Computed values

r²SCAN predicts that SrCa2F6 (P-31m) (+1.6% biaxial strain in the (0001) plane, other dimensions held) (remark: without LO-TO splitting) has a highest phonon wavenumber at q = 0 (without LO–TO splitting) of 374 cm⁻¹.
LDA gives HfZrSe3Te (P3m1) a formation energy of -1.23 eV/atom.
r2SCAN-L predicts that tetragonal CuCsC2 (P42/mmc) has a formation energy of 0.11 eV/atom.
r²SCAN gives BaMoSe4 (I41/a) a mean atomic volume of 32.5 Å^3/atom.
PET-OMat-S (machine-learned potential) predicts that B2 MnNi (uniaxial strain ε = +4.5% along [001]) has a ΔE vs. the undeformed cell of 2.658 meV atom⁻¹ and a uniaxial stress (tension positive) of 1.374 GPa.
PBEsol gives cubic TiAu3NaTe4 (P-43m) a mean atomic volume of 29.5 Å^3/atom.
HSE06 gives orthorhombic WP2 (Immm) a mean density of states in a window of roughly ±0.2 eV centred on EF of 0.361 states/eV per atom.
PBEsol predicts that Mn2OsSi (Pmmm) (+2.4% biaxial strain in the (100) plane) (remark: doubtful) has a magnetic moment of 0.50 μB per atom.
r2SCAN+D4 predicts that orthorhombic CsNa4I5 (Immm) has a CBM effective mass of 0.32 mₑ.
r²SCAN gives orthorhombic SnSiO4 (Cmmm) (uniaxial strain ε = +1% along [001]) a cell length a of 6.227 angstrom, a unit cell dimension b of 6.417 angstrom, a c of 2.980 angstrom, a theoretical density of 5.880 g cm⁻³, a ⟨dNN⟩ of 1.836 angstrom and a minimum first-shell coordination distance d_min of O of 1.746 angstrom.
r²SCAN gives B19 AuTi martensite (-1% biaxial strain parallel to (100)) a mean atomic volume of 16.6 Å^3/atom. Measurements on unstrained AuTi (Pm-3m) find a volume of 17.23 Å³/atom (diffraction).
PBEsol gives orthorhombic Ga2Ag3Ca (Cmmm) a lowest optical phonon frequency at Γ (imaginary shown as negative) of 48.08 cm⁻¹.
PBEsol predicts that MgAgZn (Imma) has a formation energy of -0.20 eV/atom.
PBEsol+SOC predicts that PrCo2B2 (I4/mmm) has a magnetic moment of 0.36 μB per atom. Experimentally, it has a saturation moment per atom of 0.334 μB.
PBEsol gives orthorhombic Sr3BrCl5 (Amm2) (fixed Ba3BrCl5 cell) a calculated electronic band gap of 4.58 eV.
HSE06 gives antipolar orthorhombic ZrO2 a calculated smallest direct gap of 5.519 eV. As measured, ZrO2 (monoclinic, P21/c) has a smallest direct gap of 5.3 eV (electron energy loss spectroscopy).
HSE06 predicts that tetragonal Zn3CaGe (P4mm) has a mean atomic volume of 19.2 Å^3/atom.
PBEsol predicts that NiSi (Pmmn) has a lowest optical phonon frequency at Γ (imaginary shown as negative) of 160.3 cm⁻¹, an electron-phonon coupling constant λ of 0.142 and a mean free path of electrons at 300 K of 20.59 nm.
r²SCAN predicts that hexagonal In3Cu2La (P6/mmm) has a mean atomic volume of 21.4 Å^3/atom.
HSEsol gives Al3BAs4 (Amm2) a calculated electronic band gap of 1.16 eV.
PBEsol gives monoclinic HfCu2Sr2Se5 (C2/m) a formation energy of -1.26 eV/atom.
HISS gives tetragonal NiNbTi2 (P4/mmm) (remark: doubtful: it relaxed to a cell whose proportions differ from the given one's by over 8%) a mean atomic volume of 15.3 Å^3/atom.
BEEF-vdW gives TaOsRh2 (P4/mmm) a mean atomic volume of 15.0 Å^3/atom.
HSE06 gives Cd2MnS3 (P63mc) (remark: not the ground state) a maximum atom-resolved spin moment of 4.530 μB.